Computed values

According to MACE-MPA-0 (machine-learned potential), B2NP [No. 160] has an elastic constant C44 of 125.6 GPa. According to PET-OMat-S (machine-learned potential), Mn15Co [Pm-3m] has a lowest optical phonon at the zone centre (negative if imaginary) of -58.42 cm⁻¹. At the DFT (PBEsol) level, Pb2HfTiO6 [No. 160] shows a hole mass (harmonic mean over directions) of 0.629 m_e. According to EAM (force field), Ag2Cu2Al [R3m] (+2.4% uniaxial strain along [0001]) has an energy relative to the unstrained cell of 2.886 meV/atom and a uniaxial stress, positive in tension of 2.518 GPa. According to vdW-DF-C09, MgCdSe2 [No. 160] has a volume of 27 Å³/atom. At the HSE06@PBE level, MgZn3O4 [No. 9] shows a computed smallest direct gap of 3.149 eV. In experiments on MgZn3O4 (alloy, P63mc), the band gap is 3.83 eV (film, optical absorption). According to DFT (PBEsol), Sc2AlN3 [No. 12] (remark: doubtful: the gap is so narrow that the bands may be inverted) has a hole mass (harmonic mean over directions) of 0.402 m_e. According to SevenNet-l3i5 (machine-learned potential), Ti3Al5 [Pmmm] has a volume of 16 Å³/atom. According to DFT (PBEsol), BaSrTi2O6 (BST50) [No. 123] (remark: doubtful) has a hole mass (harmonic mean over directions) of 1.150 m_e. At the DFT (PBEsol) level, CuHV2O6 [No. 146] shows a mean electron effective mass of 1.17 m_e. According to DFT (PBEsol), Mn3FeNi4 [No. 123] (+2% biaxial strain in (001), no Poisson relaxation) has a mean distance to the nearest neighbour of 2.510 Å, a shortest distance from Ni to its first shell of neighbours of 2.497 Å and a longest distance from Ni to its first shell of neighbours of 2.752 Å. According to DFT (LDA), Ca3Cd [No. 225] has a volume of 29 Å³/atom. According to PBEsol+D3(BJ), MgCdHgSe3 [No. 156] (biaxially strained by -1.6% in the (11-20) plane) has a mean electron effective mass of 0.05 m_e. At the DFT (PBEsol) level, AuGaNBr [No. 160] shows a density of states within about 0.2 eV of the Fermi level of 0.366 states/eV per atom. According to PET-OMat-S (machine-learned potential), Zr4In2CN [No. 164] (remark: without LO-TO splitting) has a highest zone-center phonon frequency of 571 cm-1. At the hybrid DFT (HSE06) level, CuAu-ordered GaAlN2 (uniaxial strain ∥ [001]: -2%) shows a computed band gap of 4.2 eV.